r²SCAN gives strontium copper yttrium selenide (SrCuYSe3) [P2_1/m, monoclinic] a theoretical density of 5.184 g/cm^3, a nearest-neighbor distance averaged over all atoms of 2.715 Å, a unit cell dimension a of 8.558 Å, a lattice constant b of 4.074 Å, a c-axis lattice parameter of 9.024 Å and a lattice parameter β (conventional cell) of 103.8 deg.

GAM predicts that barium aluminum gallium telluride (Ba4AlGaTe8) [Pm, monoclinic] has a volume per atom of 40.4 Å3/atom.

HISS+SOC predicts that MoCo2 [Cmcm] (at 10 GPa) has a density of states N(E) averaged over approximately EF ± 0.2 eV of 0.482 states/eV per atom.

GGA-PBEsol gives Cu2HfSTe2 [C2/m, monoclinic] a wavenumber of the lowest-lying optical phonon at the Brillouin zone centre (negative if imaginary) of 36.55 cm⁻¹, an average κL at 300 K of 3.185 W/m-K and an isotopically pure lattice thermal conductivity κ_pure at 300 K, averaged over x, y and z of 3.206 W/m-K.

r²SCAN gives GeSi3 [P-4m2] a volume per atom of 20.7 Å3/atom.

Measurements on BaFBr (P4/nmm) find a volume of 25.20 Å³/atom (diffraction). HSE gives matlockite-type BaFBr [P4/nmm] a volume per atom of 25.6 Å3/atom.

HSE predicts that CoNi2Ga3 [P4/mmm] (at 4 GPa) has a calculated band gap Eg of 0.00 eV.

optPBE-vdW gives rock-salt zirconium nitride [Fm-3m, cubic] a density of states N(E) averaged over approximately EF ± 0.2 eV of 0.344 states/eV per atom and an average Fermi velocity of 9.918 10⁵ m/s.

GGA-PBEsol predicts that MgLi5 [P-62m] has a theoretical density of 0.814 g/cm^3, a nearest-neighbor distance averaged over all atoms of 3.041 Å, a unit cell dimension a of 5.271 Å, a c-axis lattice parameter of 5.004 Å and a ⟨dNN⟩ (Li site, 12-fold coordination) of 3.050 Å.

GGA-PBEsol gives Si3GeSn2 [I-4m2] (remark: doubtful: two programs disagree under PBEsol) an average κL at 300 K of 42.54 W/m-K, a lattice thermal conductivity perpendicular to the c axis at 300 K of 46.49 W/m-K and an isotopically pure lattice thermal conductivity κ_pure at 300 K, averaged over x, y and z of 51.73 W/m-K.

MS-PBEl gives Rb2Li2SeTe [P4mm, tetragonal] a volume per atom of 30.8 Å3/atom.

HSE gives Cd3HgTe4 [R3m] (+1.5% uniaxial strain along [1-100]) a wavenumber of the lowest-lying optical phonon at the Brillouin zone centre (negative if imaginary) of 21.71 cm⁻¹.

PBEsol+D3(BJ) gives cesium rubidium gold arsenide (Cs3RbAu2As2) [Pm, monoclinic] a calculated lowest direct bandgap of 0.818 eV.

Stillinger-Weber (force field) predicts that Hg4STe3 [P3m1] has a volume per atom of 31.3 Å3/atom.

HSE predicts that TiNH [F-43m, cubic] (+1.5% shear strain between [001] and [110]) has a calculated band gap Eg of 1.22 eV.

HSE gives La2Ge2Se [R-3m, rhombohedral] (at 2 GPa) a density of states N(E) averaged over approximately EF ± 0.2 eV of 0.249 states/eV per atom.